Task: estimate the HSE06 result for the (11-20) surface of Cd5S2Se3 (R3m) (4.2 Å film).
Answer: ionisation energy 6.39 eV

Q: What does PBEsol+DMFT give for tetragonal Mn-Fe-Al compound MnFeAl₂ (I-4m2)?
A: The maximum PM-phase persistent d-shell moment is 2.486 μ_B and the maximum instantaneous local moment of a d shell is 2.909 μ_B.

Task: estimate the SCAN0 result for monoclinic MgPb₃SnS₅ (magnesium lead tin sulfide) (Cm).
Answer: computed largest gap near E_F 1.673 eV and computed ε(lowest unoccupied) − ε(highest occupied) 1.673 eV

Q: What does MGGAC give for the (100) surface of AgGaS2 (Pmn21) (5.8 Å film)?
A: The ionisation energy is 6.24 eV.

Q: What does r2SCAN give for a neutral Ni-on-Se antisite (next to 4 Co) in Co5NiSe8 (I-4m2) (28-atom cell) (remark: doubtful)?
A: The average nearest-neighbor outward relaxation at the defect site is -0.013 Å and the max. displacement of host atoms is 0.113 Å.

Q: What does r2SCAN give for orthorhombic NaAlF₄ (sodium aluminum fluoride) (Cmcm)?
A: The mean atomic volume is 11.7 Å^3/atom.
Measurements on it find a volume of 11.84 Å³/atom (diffraction).

Task: estimate the r2SCAN result for a neutral Ni monovacancy (V(Ni)) (site 2 of 3) in tetragonal Ni₆Sb (nickel antimonide) (P4/mmm) (28 atoms/cell).
Answer: average nearest-neighbor outward relaxation at the defect site -0.039 Å and max. displacement of host atoms 0.052 Å

Task: estimate the r2SCAN result for orthorhombic BaCu₃O₄ (barium copper oxide) (Cmmm).
Answer: unit-cell edge length a 5.509 Å, unit-cell parameter b 10.97 Å and unit-cell edge length c 3.954 Å
In the lab, it shows a = 5.54, b = 10.97, c = 3.94 Å (diffraction, on the paper's own axes).

Task: estimate the HSE06 result for B substituting for Al (B(Al)) (site 2 of 4) in trigonal ordered In₀.₃₇₅Ga₀.₁₂₅Al₀.₅P (P3m1) (1 out of 12).
Answer: substitutional energy 2.37 eV

Q: What does r2SCAN give for Pt substituting for Rh (Pt(Rh)) in rhombohedral Rh-Ag-Sn compound Rh₂AgSn₄ (R-3m) (1 out of 8)?
A: The unit-cell edge length a is 4.294 Å, the unit-cell edge length c is 28.04 Å, the ⟨d_NN⟩ (dopant site, 8-fold coordination) is 2.762 Å and the atomic volume change ΔΩ/Ω_0 is 0.592 %.

Task: estimate the r2SCAN result for Rb substituting for Sr (Rb(Sr)) in cubic Sr₂TiTaO₆ (strontium titanium tantalum oxide) (Fm-3m) (1 out of 8) (remark: doubtful).
Answer: substitutional energy 1.55 eV

Q: What does r2SCAN give for a (010)-oriented surface of orthorhombic Cs₂Se (cesium selenide) (Fdd2) (film 4.8 angstroms in thickness)?
A: The computed E_gap is 1.98 eV.

Task: estimate the PBEsol result for Cu substituting for Ru (site 4 of 10) in MoRu5Co (P3m1) (10% Cu) (remark: doubtful).
Answer: net magnetic moment of the simulation cell (spin only) 1.17 μ_B

Task: estimate the HSE06 result for a neutral O vacancy in Zr4O (Pm-3m) (40-atom cell, O-rich) (remark: doubtful: it includes the strain energy of another functional's geometry).
Answer: formation energy E_f 6.29 eV

Task: estimate the HSE06 result for the (10-11) rhombohedral Pd-Ni-Zn compound Pd₂Ni₂Zn₃ surface (R-3m) (film 10.5 angstroms in thickness).
Answer: computed E_gap 0.00 eV

Q: What does r2SCAN give for tetragonal Au-Ag-In compound AuAg₂In (I4/mmm)?
A: The heat of formation is -0.12 eV/atom.

Q: What does WC give for Nb substituting for Au (Nb(Au)) in A15 Ta₃Au (Pm-3n) (dopant: Nb, 25%)?
A: The density of states N(E) averaged over approximately E_F ± 0.4 eV is 0.877 states/eV per atom.

Task: estimate the HSE06 result for monoclinic La-Rh-In compound La₂Rh₂In₃ (C2/m).
Answer: computed E_gap 0.00 eV

Task: estimate the HSE06 result for the (100) tetragonal Ag₄TeO₅ surface (I4/m) (film 12.4 angstroms in thickness) (remark: doubtful).
Answer: computed lowest direct bandgap 0.239 eV

Q: What does LDA give for a slab model of the (0001) surface of Rh-Co compound Rh₂Co (approx. thickness: 13 Å, orientation: {111} (parent cubic basis))?
A: The E_vac − E_F is 5.60 eV.

Q: What does MS-PBEl give for a neutral In vacancy in Mg7In (Fm-3m) (64-atom cell, Mg-rich) (remark: doubtful)?
A: The formation energy E_f is 0.94 eV.

Task: estimate the r2SCAN result for the (100) orthorhombic Ta-Nb-W-Ru compound Ta₂NbWRu₂ surface (Cmmm) (film 8.9 angstroms in thickness).
Answer: density of states N(E) averaged over approximately E_F ± 0.2 eV 0.762 states/eV per atom

Q: What does LDA give for a neutral Sn monovacancy (V(Sn)) (3-fold site) in monoclinic PbCdSn₂S₄ (lead cadmium tin sulfide) (Pm) (32-atom supercell, elemental reference states) (remark: doubtful: it includes the strain energy of another functional's geometry)?
A: The formation energy E_f is 1.34 eV.

Task: estimate the r2SCAN result for Ta substituting for Cu (Ta(Cu)) in wurtz-stannite MgCu₂SiS₄ (1 out of 8).
Answer: net magnetic moment of the simulation cell (spin only) 2 μ_B and largest on-site spin moment 0.794 μ_B